{"compound": "NiPS3", "space_group": "C2/m", "method": "rVV10", "spin contribution to the Ni magnetic moment [μB]": 1.18, "experiment": "ordered moment = 1.05 μB (monoclinic layered honeycomb, for Ni, quoted from earlier experiment)"}
{"compound": "pyrite-type NiSe2", "space_group": "Pa-3", "method": "r2SCAN+D4", "spin contribution to the Ni magnetic moment [μB]": 1.20}
{"compound": "orthorhombic NiLiPO4", "space_group": "Pnma", "method": "PBEsol", "spin contribution to the Ni magnetic moment [μB]": 1.52, "experiment": "ordered moment = 2.2 μB (olivine, for Ni)"}
{"compound": "trigonal Ta2NiBa3O9", "space_group": "P-3m1", "method": "PBE+D3", "spin contribution to the Ni magnetic moment [μB]": 1.59}